crystal	symmetry	system	functional	calculated electronic band gap [eV]	observed
MgTi2Cr	P4/mmm	on the lattice of MgTi2Mo	N12	0.0	-
rhombohedral ordered Cd$_{0.25}$Mg$_{0.75}$O	R-3m, no. 166	-	DD-RSH-CAM	5.5	-
tetragonal tungsten trioxide	P4/ncc, no. 130	-	B3PW91	2.4	WO3 (phase not stated): band gap 2.7 eV (indirect, approximate)
KRb2P	Fm-3m	-	DFT (r2SCAN)	1.0	-
rhombohedral HgMgNa$_{2}$F$_{6}$	R3, no. 146	-	GW (G₀W₀@PBE)	6.0	-
monoclinic Pb$_{3}$S$_{2}$Se	C2/c, no. 15	-	hybrid DFT (HSE06)	0.9	-
Ti8Hg	I4/mmm	-	hybrid DFT (HSE06)	0.0	-
rhombohedral PbBrI	R-3m, no. 166	biaxial ε$_{∥}$ = -1%, (0001) plane	HSE06+D3	2.8	-
tetragonal PbAgSeF	P4/nmm, no. 129	-1.5% (001) biaxial strain, out-of-plane dimension fixed	hybrid DFT (HSE06)	2.0	-
double perovskite TaLa$_{2}$NaO$_{6}$	-	ε = +3% along [100], all other strain components zero	r2SCAN+SOC	4.5	-
rhombohedral ordered SrS$_{0.5}$Se$_{0.5}$	R-3m, no. 166	-	DFT (r2SCAN)	2.7	-
TiRhPdAg	Pmmm	on the lattice of ZrRhPdAg	hybrid DFT (HSE06)	0.0	-
HgB2C8N8	P-3m1	-3% biaxial strain in the (0001) plane	PBEsol+D3	4.5	-
tetragonal Pt$_{8}$Co	I4/mmm, no. 139	+1.5% (001) biaxial strain, out-of-plane dimension fixed	DFT (LDA)	0.0	-
NaF	P63/mmc	-	PBE0	8.4	NaF (phase not stated): band gap 11.5 eV (approximate, exciton absorption not clearly separated, optical absorption)
cubic Ag$_{6}$Mg$_{2}$B	Fm-3m, no. 225	cell parameters taken from Mg$_{2}$Pt$_{6}$B	hybrid DFT (HSE06)	0.0	-
orthorhombic Ag$_{7}$CuGe	Imm2, no. 44	-	hybrid DFT (HSE06)	0.0	-
SrAl2Te4	I422	on the lattice of CaAl2Te4	hybrid DFT (HSE06)	2.2	-
monoclinic La$_{3}$P$_{2}$Se	C2/m, no. 12	-	hybrid DFT (HSE06)	0.0	-
zinc-blende ZnS	F-43m, no. 216	biaxial ε$_{∥}$ = +2%, (110) plane	DD-PBE0	3.1	unstrained ZnS (cubic, F-43m): band gap 3.8 eV (single crystal)
rhombohedral BiSbIn$_{2}$O$_{6}$	R3, no. 146	-	hybrid DFT (HSE06)	4.2	-
cubic InSrBa	F-43m, no. 216	-	MS-B86bl	0.0	-
B20 PtAl	P213	-	PBEsol+SOC	0.0	band gap 0 eV (cubic chiral B20 (FeSi type), metallic, no gap)
tetragonal ordered Mg$_{0.5}$Hg$_{1.5}$La	P4/mmm, no. 123	-	DFT (LDA)	0.0	-
C54-titanium disilicide	-	uniaxially strained by +2.4% along [100]	TM	0.0	unstrained TiSi2 (face-centred orthorhombic, Fddd): band gap 0 eV (a metal, no gap)
Mg3STe2	P-3m1	-1% biaxial strain in the (10-10) plane	WC	0.4	-
rhombohedral CsClF$_{6}$	R-3, no. 148	biaxial ε$_{∥}$ = +0.8%, (0001) plane	DD-RSH-CAM+SOC	7.1	-
monoclinic BiLuO$_{4}$	C2/c, no. 15	-	BEEF-vdW	0.5	-
NaYOsH6	F-43m	at 8 GPa	DFT (r2SCAN)	3.4	-
tetragonal Nb$_{4}$Ta$_{3}$	I4/mmm, no. 139	biaxial ε$_{∥}$ = -1.5%, (110) plane	mBEEF	0.0	-
Ba2ZrPdO6	Fm-3m	-	optB88-vdW	1.0	-
β′-MoO3	P21/c	+6.75% shear strain between [010] and [001]	DFT-PBEsol	1.5	unstrained MoO3 (Pnma): band gap 2.9 eV (crystalline)